compound  symmetry  case  theory  mean atomic volume [Å^3/atom]  measured
(SCl3)(ICl4)  Cm  -  r2SCAN+D4  30  -
TlFeBr4  Pnna  -  r2SCAN+rVV10  32  volume = 33.91 Å³/atom (diffraction)
Cr(BF4)F  P2/c  -  r2SCAN+rVV10  12  -
InNbI8  Cmcm  -  r2SCAN+rVV10  41  -
NaRhIrSb2  P4/nmm  -  DFT (r2SCAN)  23  -
Ca2TiSiO6  Fm-3m  -  DFT (r2SCAN)  10  volume = 10.17 Å³/atom (diffraction)
GdPt2Si2  P4/nmm  -  r2SCAN+rVV10  17  volume = 17.17 Å³/atom (diffraction)
Tm2CO  I4_1/amd  -  DFT (r2SCAN)  14  -
ZnSi(OH)6  P1  -  r2SCAN+rVV10  7  -
YNiIn2  Cmcm  -  DFT (r2SCAN)  21  volume = 20.52 Å³/atom (diffraction)
YbAgSb  Pnma  -  DFT (r2SCAN)  24  volume = 24.57 Å³/atom (diffraction)
scheelite-type SrMoO4  I4_1/a  -  r2SCANh  15  volume = 14.71 Å³/atom (diffraction)
CrSnO4  I4_1md  -  r2SCAN+U  11  -
K2NaAs7  Cc  -  DFT (r2SCAN)  31  -
K2CrS2  Ibam  -  r2SCAN+rVV10  26  -
Na2VF4  Cmmm  -  DFT (r2SCAN)  14  -
FeNbI7  Cm  -  r2SCAN+U  45  -
Fe2TiO5  C2/c  -  PBE+U  11  volume = 10.43 Å³/atom (diffraction)
NaRu4P4  P4/mmm  -  r2SCAN+rVV10  16  -
LiMg2InTe4  Pmn2_1  -  r2SCAN+rVV10  33  -
NaYZn2Se4  R-3m  -  r2SCAN+rVV10  24  -
LuZrCl7  C2/m  -  DFT (PBE)  35  -
MgFeF6  P-1  -  r2SCANh  12  -
Pb3TaS2  P-6m2  -  r2SCAN+rVV10  24  -
NaMnF5  C2/m  -  r2SCAN+U  13  -
RhPtAg2Zn4  P4/mmm  -  r2SCAN+rVV10  14  -
Be4BAs  I4_1/amd  -  DFT (r2SCAN)  10  -
Sr2CaF6  Immm  -  DFT (r2SCAN)  15  -
NaLi3N4  Pmma  spin-unpolarized  DFT (r2SCAN)  11  -
SiI2ClF5  Cm  -  r2SCAN+D4  24  -
InTiReO7  R3  -  DFT (r2SCAN)  20  -
Hf7O8N4  P-1  -  r2SCAN+rVV10  12  -